First-principles data

| compound | symmetry | system | method | remark | resistivity from phonons at 300 K (in the basal plane) [μΩ cm] | resistivity from phonons at 300 K (along c) [μΩ cm] | electron-phonon coupling constant λ | electrons' mean free path at 300 K [nm] | experiment |
|---|---|---|---|---|---|---|---|---|---|
| hexagonal Sc₂Si | P6̄2m | - | GGA-PBEsol | doubtful | 110.2 | 140.6 | 0.314 | 1.956 | - |
| tetragonal lutetium nickel borocarbide (LuNi₂B₂C) | I4/mmm | +1% strain applied along the [001] axis | GGA-PBEsol | - | 39.66 | 39.07 | 1.027 | 3.200 | unstrained LuNi2B2C (I4/mmm): resistivity 46.8 μΩ cm (single crystal, in the basal plane, 295 K, in-plane resistivity), resistivity 36 μΩ cm (single crystal, 300 K, dc transport), electron–phonon coupling constant 1.14 (single crystal, by McMillan's formula, from Tc and the Debye temperature) |
| trigonal CMoRuV | P3̄m1 | - | r²SCAN | - | 38.32 | 51.05 | 0.690 | 2.587 | - |
| trigonal C₂NbTa₂W | P3m1 | - | r²SCAN | - | 18.76 | 15.16 | 0.366 | 9.474 | - |
| tetragonal SbSiV | P4/nmm | with the lattice vectors of NbSiSb | GGA-PBEsol | doubtful | 34.87 | 46.90 | 0.090 | 13.15 | - |
| tetragonal BaCaMg | I4mm | - | r²SCAN | - | 44.71 | 52.02 | 0.367 | 5.752 | - |
| tetragonal tantalum disilicide (TaSi₂) | P4/nmm | with the lattice vectors of TaGe₂ | GGA-PBEsol | - | 32.35 | 63.34 | 0.573 | 4.269 | unstrained TaSi2 (CrSi2 type, P6222): resistivity 40.1 μΩ cm (single crystal, in the basal plane, 298 K); unstrained TaSi2 (P6222): resistivity 20.2 μΩ cm (single crystal, along c, 293 K) |
| ZnScZr2 | P4mm | on the lattice of MgScZr2 | r²SCAN | - | 116.0 | 249.7 | 0.971 | 1.552 | - |
| AlHfZn | I4mm | on the lattice of MgHfZn | GGA-PBEsol | - | 28.20 | 42.70 | 0.651 | 4.072 | - |
| tetragonal GaHf₄Si | I422 | - | r²SCAN | - | 42.05 | 16.06 | 0.335 | 5.828 | - |
| tetragonal CaInOY₂ | P4/mmm | - | r²SCAN | - | 25.90 | 38.90 | 0.209 | 9.033 | - |
| rhombohedral HfMo₃Nb | R3m | with the lattice vectors of TaNbMo₃ | GGA-PBEsol | - | 8.669 | 10.83 | 0.342 | 9.660 | - |
| tetragonal Ca₂MgY | P4mm | - | r²SCAN | - | 46.43 | 39.00 | 0.311 | 4.823 | - |
| Pt2AgGa | P4/mmm | - | r²SCAN | - | 4.141 | 3.288 | 0.158 | 34.19 | - |
| ZnLaPtAu | R3m | - | r²SCAN | - | 15.01 | 31.94 | 0.388 | 8.404 | - |
| tetragonal Al₅IrNi₂Ru₂ | P4mm | - | r²SCAN | - | 8.597 | 17.37 | 0.227 | 15.63 | - |
| HfNi2P2 | P-3m1 | on the lattice of TaNi2P2 | GGA-PBEsol | - | 19.75 | 18.17 | 0.560 | 4.601 | - |
| tetragonal NbSiTi | I4mm | - | r²SCAN | - | 53.57 | 34.15 | 0.556 | 3.014 | - |
| hexagonal Al₂Ni₄ScZr | P6̄m2 | - | r²SCAN | - | 26.94 | 46.14 | 0.492 | 3.989 | - |
| hexagonal C₃NbSi₂ | P6₃mc | - | GGA-PBEsol | doubtful | 127.3 | 161.1 | 1.060 | 1.386 | - |
| SrCuSi | P-6m2 | - | r²SCAN | - | 12.56 | 141.3 | 0.369 | 8.230 | - |
| ZrRhPtIn | I-4m2 | - | r²SCAN | doubtful | 45.25 | 19.25 | 0.111 | 17.88 | - |
| iridium (Ir) | - | biaxially strained by +0.8% in the (111) plane | GGA-PBEsol | - | 4.561 | 4.601 | 0.410 | 8.700 | unstrained Ir (Fm-3m): resistivity 4.7 μΩ cm (polycrystal, 273 K, handbook value), resistivity 4.71 μΩ cm (wrought metal), electron–phonon coupling constant 0.34 (by McMillan's formula, inverted McMillan formula from Tc and the Debye temperature) |
| tetragonal AgMgSi₂Sr | I4̄m2 | - | r²SCAN | - | 10.21 | 11.32 | 0.176 | 22.05 | - |
| rhombohedral N₆Nb₄VZr | R3 | - | r²SCAN | - | 64.39 | 34.56 | 0.343 | 4.727 | - |
| trigonal La₂Zn₃ | P3̄m1 | with the lattice vectors of Sr₂Zn₃ | r²SCAN | - | 58.16 | 203.2 | 0.533 | 3.098 | - |
| tetragonal AlTa₄ | I4/m | - | r²SCAN | - | 55.14 | 36.73 | 0.494 | 3.847 | - |
| tetragonal AuHf₂V | P4/mmm | - | r²SCAN | - | 35.07 | 58.53 | 0.738 | 2.460 | - |
| tetragonal tantalum diantimonide (TaSb₂) | I4/mmm | with the lattice vectors of HfSb₂ | r²SCAN | - | 43.60 | 39.74 | 1.344 | 2.830 | - |
| tetragonal GaMoTa | I4mm | - | r²SCAN | - | 53.02 | 35.89 | 0.289 | 6.122 | - |
| hexagonal InMgZn₆ | P6̄m2 | with the lattice vectors of MgCu₆In | GGA-PBEsol | - | 8.046 | 6.509 | 0.383 | 12.35 | - |
| trigonal BaCu₂Ga₂Sr | P3̄m1 | with the lattice vectors of BaSrPd₂Ga₂ | GGA-PBEsol | - | 32.23 | 71.98 | 0.640 | 3.916 | - |